rhombohedral GeSb₂Se₂Te₂ in No. 160 was studied in rev-vdW-DF2, where its cell parameter a equals 4.161 angstrom, its c-axis lattice parameter equals 39.89 angstrom, its mass density equals 6.074 g/cc, its average nearest-neighbor distance equals 2.878 angstrom and its avg. interlayer spacing equals 13.30 angstrom.
A slab cut parallel to the (010) plane of Fe₃Co (roughly 8 Å in thickness, a {110} face of the cubic parent, outermost cobalt substituted with copper) was studied in PBE, where its density of states N(E) averaged over approximately EF ± 0.2 eV equals 0.867 states/eV per atom, its DOS spin polarization near EF equals -44.64 % and its maximum local spin moment equals 2.726 Bohr magnetons.
Within r²SCAN, the (111) surface of diamond-cubic Ge in Fd-3m (10.0 Å film, hydrogen-capped) is found to have an IP of 4.66 eV.
Within PBE, rhombohedral perovskite GaLaO₃ is found to have a formation energy from the elements of -2.68 eV per atom.
Within r2SCAN+D3(BJ), β-GaS in P63/mmc is found to have a cell volume per atom of 21.5 Å³ per atom. In the lab, it shows a volume of 21.57 Å³/atom (diffraction).
Within PBEsol, a two-dimensional crystal of Al₂TeSe (remark: doubtful) is found to have an electron affinity of 3.75 eV.
Within r²SCAN, a neutral missing Si atom (v_Si) in B20 manganese silicide (32-atom simulation cell) is found to have a density of states N(E) averaged over approximately EF ± 0.4 eV of 0.435 states/eV per atom, a DOS spin polarization near EF of -25.51 %, a net spin magnetic moment per cell of 36.15 Bohr magnetons and a maximum local spin moment of 2.772 Bohr magnetons.
monoclinic BaLa₂ZrO₆ in No. 14 was studied in PBEsol (remark: doubtful), where its hole conductivity effective mass (directional harmonic mean) equals 2.953 m_e.
The (010) surface of Ca2AgGe in Amm2 (3.9 Å film) was studied in PBEsol, where its surface energy γ equals 0.73 J/m^2.
hexagonal zinc monosulfide was studied in PBEsol, where its calculated energy band gap equals 2.16 eV. When ZnS (P63mc) is measured, the band gap is 3.91 eV (2H, 2 K, gap at Gamma).
Within HSE06@PBE, N substituting for O (4-fold site) in monoclinic ZrO2 in P21/c (1 in 16) is found to have a calculated largest eigenvalue gap in the neighborhood of the Fermi level of 3.095 eV, a calculated energy of the lowest unoccupied state relative to the highest occupied state of 1.869 eV, a net spin magnetic moment per cell of 1 Bohr magnetons and a maximum local spin moment of 0.226 Bohr magnetons. In the lab, undoped ZrO2 (P21/c) shows a band gap of 5.5 eV.
Within WC, the cubic nickel diphosphide (001) surface (film thickness 8.1 Å) is found to have a work function φ of 4.98 eV.
Within PBE, the orthorhombic Zn₅S₂SeTe₂ (010) surface in No. 44 (film thickness 6.2 Å) is found to have an average nearest-neighbor distance of 2.438 angstrom, a geometric slab thickness excluding atomic radii of 4.765 angstrom and a minimum interatomic distance of 2.313 angstrom.
cubic Rb₂SbCl₆ in No. 225 was studied in PET-OMAD-S (machine-learned potential), where its cell volume per atom equals 28.8 Å³ per atom. As measured, it has a volume of 28.96 Å³/atom (293 K, diffraction).
A neutral Al vacancy in B2 RuAl in Pm-3m (32-atom cell) was studied in PBE, where its density of states N(E) averaged over approximately EF ± 0.4 eV equals 0.848 states/eV per atom.
Within PBE, the monoclinic PtNiGeSi (010) surface in No. 11 (film thickness 5.4 Å) is found to have a surface energy γ of 1.36 J/m^2.
The (11-20) surface of HfZrN2 in P-6m2 (6.3 Å film) was studied in r²SCAN, where its average nearest-neighbor distance equals 2.123 angstrom, its geometric slab thickness excluding atomic radii equals 4.741 angstrom and its minimum interatomic distance equals 2.057 angstrom.
the tetragonal rutile vanadium(IV) oxide (001) surface (film thickness 5.6 Å) was studied in r²SCAN (remark: doubtful: it includes the strain energy of another functional's geometry), where its surface energy γ equals 1.27 J/m^2.
Within PET-OMAD-S (machine-learned potential), tetragonal SrCu₂Sb₂ in No. 129 is found to have a cell volume per atom of 21.7 Å³ per atom.
A two-dimensional crystal of monoclinic Sn₂GeSe₆ in No. 12 (2-layer slab) was studied in r2SCAN+D3(BJ), where its cleaving energy equals 0.30 J/m^2.
A neutral missing Zn atom (v_Zn) in monoclinic MgZnCl₄ in No. 10 (24-atom simulation cell) was studied in PBE+D3(BJ), where its net spin magnetic moment per cell equals 2 Bohr magnetons and its maximum local spin moment equals 0.164 Bohr magnetons.
BaGa3Sn2 in P-3m1 was studied in SevenNet-0 (machine-learned potential), where its incompressibility equals 32 GPa.
Within PBE, the orthorhombic PdPt₂Ni (110) surface in No. 47 (film thickness 6.7 Å) is found to have a net magnetic moment μ of 0.48 μB per atom.
Within HSE06@PBE, monoclinic In₂GaAl₂N₅ in No. 8 is found to have a calculated energy band gap of 2.24 eV.
Within PBE, a (110)-oriented surface of GaP (gallium monophosphide) (film thickness 3.9 Å) is found to have a surface energy γ of 0.57 J/m^2. Experimentally, the (110) surface of GaP (F-43m) has a surface energy of 1.5 J/m² (single crystal, (110) face, indentation bend fracture).
Within optB88-vdW, a two-dimensional crystal of monoclinic WMoS₄ in No. 8 (1L) (remark: doubtful: it includes the strain energy of another functional's geometry) is found to have a formation energy from the elements of -0.98 eV per atom.
Ce substituting for Ge in Ge3As4 in I-43d (1 in 12) was studied in r²SCAN, where its energy of substitution equals -2.25 eV.
L11 NiCu in R-3m was studied in PBEsol, where its cell parameter a equals 2.472 angstrom, its c-axis lattice parameter equals 12.21 angstrom, its mass density equals 9.425 g/cc, its average nearest-neighbor distance equals 2.472 angstrom and its minimum interatomic distance equals 2.472 angstrom.
A S-on-Sb substitution (S_Sb) (site 2 of 2) in trigonal Ga₃AsSb₂ in No. 156 (on 1 of 8 sublattice sites) was studied in PBEsol, where its density of states N(E) averaged over approximately EF ± 0.4 eV equals 0.125 states/eV per atom.
the tetragonal GaAl₂P₃ (100) surface in No. 119 (film thickness 3.9 Å) was studied in HSE06@PBE, where its calculated direct band gap equals 3.105 eV.
monoclinic GaAl₅As₅P in No. 8 was studied in PET-OMat-S (machine-learned potential), where its formation energy from the elements equals -0.18 eV per atom.
A neutral As vacancy in Ga4PAsSb2 in P1 (32-atom cell) was studied in r²SCAN, where its density of states N(E) averaged over approximately EF ± 0.4 eV equals 0.181 states/eV per atom.